* HfTi₂Ni₂Si₃ (#6), Ni(Ti)[0] center (9-fold site), 32 atoms per supercell: GGA-PBEsol density of states within about 0.4 eV of the Fermi energy 0.783 states/eV per atom
* CsRbBi₂S₄ (100) surface (#5), t_film = 19.6 Å: PET-MAD-S 1.6 (machine-learned potential) E_surf 0.24 J/m^2
* Ru₃Pt₅ (110) surface (#123), t_film = 5.8 Å: r²SCAN calculated band-gap energy 0.00 eV
* V₈N (100) surface (#136), t_film = 4.3 Å: r²SCAN E_surf 2.97 J/m^2
* MnAsSe₄, 2D sheet: HSE density of states within about 0.4 eV of the Fermi energy 0.237 states/eV per atom, spin polarization near EF 2.84 %, largest local magnetic moment (spin contribution) 3.525 μ_B
* Ni₈Al (#139): r²SCAN density of states within about 0.4 eV of the Fermi energy 1.012 states/eV per atom, spin polarization near EF -62.71 %, largest local magnetic moment (spin contribution) 0.599 μ_B
* CaAg₂SnS₄ (#121), Caᵢ[0] center, 32 atoms per supercell: DD-RSH-CAM calculated width of the largest electronic gap close to EF 2.108 eV, calculated occupied-unoccupied gap 2.108 eV
* TiMo₃, film, in (010) orientation,, approximately 9 Å thick, {110} in cubic notation, with aluminum replacing the outermost titanium: HSE calculated band-gap energy 0.00 eV
* wolframite-type NiMoO₄: HSE (remark: not the ground state) largest local magnetic moment (spin contribution) 1.710 μ_B; vs observed: NiMoO4 (C2/m): ordered moment = 1.45 μB (for Ni, 1.5 K, neutron powder diffraction)
* Ti₂Bi (100) surface (#139), t_film = 6.1 Å: HSE (remark: doubtful: it includes the strain energy of another functional's geometry) E_surf 1.39 J/m^2
* LiSrP (112̄0) surface (#194), t_film = 4.3 Å: TASK electron affinity 0.45 eV
* alpha-Cu₃V₂O₈ (#2), Re(V) center, on 1 of 4 sublattice sites: r²SCAN unit-cell parameter a 5.213 Å, lattice parameter b 5.387 Å, lattice constant c 6.565 Å, mean dopant–neighbour distance over the 4 closest atoms 1.753 Å, change in average atomic volume 3.201 %
* Ba₂TiSe₄ (100) surface (#139), t_film = 4.9 Å: HSE calculated minimum direct band gap 1.821 eV
* Ir₃Pt (#12), Pd(Pt) center, on 1 of 9 sublattice sites: r²SCAN unit-cell parameter a 4.740 Å, lattice parameter b 2.737 Å, lattice constant c 9.052 Å, mean dopant–neighbour distance over the 12 closest atoms 2.754 Å, change in average atomic volume -0.118 %
* Ta₅Mo₄Pt (110) surface (#123), t_film = 9.1 Å: r²SCAN E_surf 2.67 J/m^2
* Cr23C6 (Fm-3m), Re substituting for Cr (12-fold site), 1 in 23: GGA-PBEsol density of states within about 0.4 eV of the Fermi energy 0.835 states/eV per atom
* TaPtGe (#11): r2SCAN+SOC average volume per atom 16.2 Å³/atom
* rock-salt AlN: r²SCAN average volume per atom 8.2 Å³/atom; vs observed: AlN (P63mc): volume = 10.43 Å³/atom (diffraction)
* PtSe2Br2 (C2/m), sheet, 2 layers: GW (G0W0 from r2SCAN) calculated minimum direct band gap 2.023 eV
* Cu4In3Bi (Pmm2): MACE-MPA-0 (machine-learned potential) formation energy per atom 0.06 eV per atom
* HfVGa (#139), W(V) center, on 1 of 10 sublattice sites: SCAN+rVV10 density of states within about 0.4 eV of the Fermi energy 0.820 states/eV per atom
* Pb₅CdS₆ (010) surface (#12), t_film = 12.3 Å: BEEF-vdW electron affinity 3.46 eV
* In₂GaBP₄ (#6), V(P)[0] center (site 4 of 4), 32 atoms per supercell: r2SCAN+D4 (remark: doubtful: the moment doesn't fit the electron count, so bands are partly filled on this k-mesh) calculated occupied-unoccupied gap 0.000 eV
* hexagonal GeSb4Te7 (P-3m1): HSE calculated width of the largest electronic gap close to EF 0.449 eV, calculated occupied-unoccupied gap 0.449 eV; vs observed: GeSb4Te7 (amorphous): optical gap = 0.5 eV (film, optical transmission)
* Hf₃Zr₂S₅Se₅ (#156): r2SCAN+D3(BJ) unit-cell parameter a 3.699 Å, lattice constant c 30.13 Å
* K₂TlCl₃ (001) surface (#71), t_film = 13.3 Å: PET-OMAD-S (machine-learned potential) E_surf 0.26 J/m^2
* ZnAs₂ (001) surface (#96), t_film = 14.5 Å: HSE IP 5.12 eV
* TiVO₄ (001) surface (#12), t_film = 18.5 Å: AM05 largest local magnetic moment (spin contribution) 0.914 μ_B
* YScSe₂ (112̄0) surface (#160), t_film = 5.7 Å: HSE (remark: doubtful: it includes the strain energy of another functional's geometry) E_surf 0.95 J/m^2
* Sr₃Ag₉Zn₂ (#71): HSE formation energy per atom -0.18 eV per atom
* Zr₅Pb₃Te (#193), Ti(Zr) center (8-fold site), on 1 of 20 sublattice sites: HSE substitution energy E_sub 0.76 eV
* TiCo₂Al₂ (112̄0) surface (#160), t_film = 4.1 Å: PBEsol+DMFT max. instantaneous d moment 1.666 μ_B